DFT results

[r2SCAN+rVV10] HfTiSe3 (space group P21/m): E_f = -1.4 eV atom⁻¹
[r2SCAN+rVV10] Ni4 P1 Se4 Y1 (space group P3) (remark: the magnetic order is undecided): site magnetic moment (max.) = 0.77 Bohr magnetons, net magnetization = 0.05 T, magnitude of the spin polarization at the Fermi level = 10 %
[r2SCAN meta-GGA] Cs4SiTe4 (space group P-43m): magnetization M = 0.0 Bohr magnetons per atom
[r2SCAN meta-GGA] Mo9Ge (space group P21/c): magnetization M = 0.0 Bohr magnetons per atom
[r2SCAN meta-GGA] ZnAl2B2ON4 (space group C2/m): E_f = -1.3 eV atom⁻¹
[r2SCAN+U, by a search for non-collinear orders] cuprous ferrite (space group P3m1): net magnetic moment (non-collinear calculation) = 0.00 μB per formula unit
[PBEsol+DMFT at 600 K with a fixed double counting] Co1 La2 N2 (space group I4/mmm), double counting: fixed, bands: pbesol, kelvin: 600: magnetic-ion PDOS normalized to the total DOS at the poorer DMFT gap edge (0 when the gap is absent or determined by a wide band) = 0.00 %
[r2SCAN+rVV10] barium chloride (space group I41/amd): E_f = -2.8 eV atom⁻¹ [observed: BaCl2 (Pnma): formation enthalpy = -860.1 kJ/mol (298.15 K)]
[HSE06 hybrid DFT] As2 Ga1 Mn1 O8 (space group C2): cell volume per atom = 15 Å^3/atom
[r2SCAN meta-GGA] Al1 Be3 Ni8 Si4 (space group R3), (3-1-21) facet, no spin: surface energy γ = 2.3 J/m2
[r2SCAN meta-GGA] Fe9 Si1 (space group P4/mmm), (201) facet: surface energy γ = 2.4 J/m2
[r2SCAN meta-GGA] ScMo(BO3)2 (space group R-3): mass density = 4.28 g/cm^3, atomisation energy per atom = 6.62 eV atom⁻¹
[r2SCAN+rVV10] Cr1 P4 Sn3 (space group P4/mmm): magnetization M = 0.0 Bohr magnetons per atom
[HSE06+D3] O15 Pd1 Te7 (space group P1): theoretical VBM–CBM gap = 3.1 eV
[r2SCAN+U] Cu1 F6 Ta1 (space group R-3): theoretical VBM–CBM gap = 2.3 eV
[r2SCAN+rVV10] Ir1 O6 Pt2 (space group P-31m): bulk modulus K = 97 GPa
[r2SCAN meta-GGA] LiAgF4 (space group C2/m): cell volume per atom = 12 Å^3/atom
[r2SCAN+rVV10] Ge3 Sn1 Sr1 (space group R-3m): bulk modulus K = 53 GPa
[r2SCAN+U] Cr2 O6 Re1 (space group P42/mnm): site magnetic moment (max.) = 2.44 Bohr magnetons, net magnetization = 0.88 T, energetic preference for ferromagnetism over the lowest-lying alternative ordering = 7 meV per magnetic atom [observed: ordered moment = 1.63 μB (for Cr, 2 K, neutron powder diffraction)]
[r2SCAN+rVV10] Pd1 Te4 (space group P1): mass density = 6.95 g/cm^3, energy above the lowest-energy combination of other phases = 50 meV per atom, atomisation energy per atom = 3.05 eV atom⁻¹, D(E_F) = 0.34 per eV per atom
[r2SCAN meta-GGA] As2 Hg1 S4 (space group P1): E_f = -0.1 eV atom⁻¹
[r2SCAN meta-GGA] La2HfO4 (space group Fd-3m): mass density = 7.25 g/cm^3, energy above the lowest-energy combination of other phases = 259 meV per atom, atomisation energy per atom = 6.88 eV atom⁻¹, D(E_F) = 0.37 per eV per atom
[SCAN] Mo1 N3 Na3 (space group C2/m): theoretical VBM–CBM gap = 1.3 eV
[r2SCAN+D4] Bi2 La1 Sb1 Zn3 (space group R3m): mass density = 7.33 g/cm^3, energy above the lowest-energy combination of other phases = 126 meV per atom, D(E_F) = 0.01 per eV per atom